Calculated properties

## Au2Ag (space group Immm)
optB88-vdW results
mean atomic volume: 18 Å^3/atom

## GaBNSb (space group P3m1, No. 156), +2.4% equibiaxial strain in (0001)
PET-OMat-S (machine-learned potential) results
mean atomic volume: 16 Å^3/atom

## Ta3Ga (space group P4/mmm, No. 123)
HSE06 results
mean atomic volume: 17 Å^3/atom

## tin(IV) selenide (SnSe2) (space group I-42d, No. 122)
PET-MAD-S 1.6+D3(BJ) (machine-learned potential) results
remark: doubtful: it relaxed to a cell whose proportions differ from the given one's by over 8%
mean atomic volume: 30 Å^3/atom
lab value: SnSe2 (P-3m1): volume = 25.64 Å³/atom (diffraction)

## Ga3AlAs4 (space group P3m1)
r²SCAN+D3(BJ) results
mean atomic volume: 23 Å^3/atom

## LaFe2Ge2 (space group I4/mmm)
HSE06 results
mean atomic volume: 17 Å^3/atom

## BaSnO3 (space group Cmcm)
rigid-ion Morse (force field) results
mean atomic volume: 14 Å^3/atom
lab value: BaSnO3 (Pm-3m): volume = 13.87 Å³/atom (diffraction)

## PbTaO3 (space group Pm-3m, No. 221)
PET-MAD-S 1.6 (machine-learned potential) results
mean atomic volume: 13 Å^3/atom